When Cu2ZnNiO4 (space group No. 12) is calculated with r2SCAN+U, the modulus of rigidity (G) is 63 GPa and the Young's modulus E is 167 GPa.

We ran r2SCAN+rVV10 on Ru2ZrGe(110) surface (space group No. 225) and found that its work function Φ is 4.13 eV.

We ran r2SCANh on CaTi3O7 (space group No. 15) and found that its electronic contribution to the dielectric constant is 5.21, its min. optical phonon freq. (Γ point) is -122 cm⁻¹ and its frequency of the highest optical mode at the Γ point (LO–TO splitting included) is 883 cm⁻¹.

We ran r2SCAN, of the electrons alone, at long wavelengths on dilithium cyanamide (Li2CN2) (space group No. 139) and found that its birefringence is 0.412 and its optical refractive index is 1.618.

When the (311) surface of Zr6Al2N (space group Fm-3m) is calculated with r2SCAN meta-GGA, the work function Φ is 3.59 eV.

We ran r2SCAN meta-GGA on ScPtAs (space group No. 216) and found that its bulk modulus B0 is 130 GPa.

When Ti2Nb3Co4CuGe4Si (space group I-4m2) is calculated with r2SCAN meta-GGA, the average volume per atom is 15.0 Å3/atom.

We ran r2SCAN meta-GGA on Sr7Sn2Bi2 (space group R-3m) and found that its enthalpy of formation is -0.89 eV/atom.

We ran r2SCAN meta-GGA on ZnSnTeO6 (space group No. 102) and found that its average volume per atom is 11.4 Å3/atom.

When NbSiO4 (space group No. 141) is calculated with r2SCAN meta-GGA, the modulus of rigidity (G) is 87 GPa and the Young's modulus E is 230 GPa.

When SrSmNiO4 (space group I4mm) (double counting: following, bands: pbesol, kelvin: 600) is calculated with PBEsol+DMFT at 600 K, the relative change in resistivity for a tenfold reduction in the assumed scattering rate is 31 %, the DMFT power factor in the paramagnetic state at 600 K is 2.1 μW/(cm K²) and the κe(600 K) from paramagnetic DMFT is 4.9 W m⁻¹ K⁻¹.

When CdGeSe3 (space group No. 21) is calculated with r2SCAN+rVV10, the modulus of rigidity (G) is 14 GPa and the Young's modulus E is 38 GPa.

We ran r2SCAN meta-GGA on Ta2ReB2 (space group No. 127) and found that its average volume per atom is 11.9 Å3/atom.

We ran rev-vdW-DF2 on InAlSe3 (space group No. 36) and found that its theoretical density is 4.84 g/cm^3 and its energy relative to competing phases is 13 meV atom⁻¹.

We ran PBE0 on AlB3O6 (space group P63/m) and found that its calculated bandgap energy is 8.70 eV.

When anatase titanium(IV) oxide is calculated with optB86b-vdW, the average volume per atom is 11.4 Å3/atom. Experimentally, it has a volume of 12.01 Å³/atom (diffraction).

When Er7Ga2Si6 (space group Immm) is calculated with r2SCAN+rVV10, the enthalpy of formation is -0.88 eV/atom.

We ran DFT (PBEsol) on Li5SnGe (space group No. 160) and found that its theoretical density is 3.34 g/cm^3, its energy relative to competing phases is 11 meV atom⁻¹ and its DOS(EF) is 0.16 per eV per atom.

We ran r2SCAN meta-GGA on the (11-20) surface of CuPt-ordered Ga2AsP (space group R3m) and found that its ionization energy is 5.31 eV.

We ran r2SCAN meta-GGA on Cu3GaAl2O6 (space group No. 164) and found that its enthalpy of formation is -2.02 eV/atom.

When ScGaTeO6 (space group No. 102) is calculated with r2SCAN meta-GGA, the average volume per atom is 11.1 Å3/atom.

When MoZn3Ga3 (space group No. 166) is calculated with r2SCAN meta-GGA, the theoretical density is 7.45 g/cm^3, the energy relative to competing phases is 47 meV atom⁻¹, the E_coh is 2.72 eV/atom and the DOS(EF) is 0.39 per eV per atom.

When Ni2SiAs (space group Pmn21) is calculated with r2SCAN meta-GGA, the average volume per atom is 13.1 Å3/atom.

We ran r2SCAN meta-GGA on K6NaMg7H8F13 (space group No. 25) and found that its average volume per atom is 12.5 Å3/atom.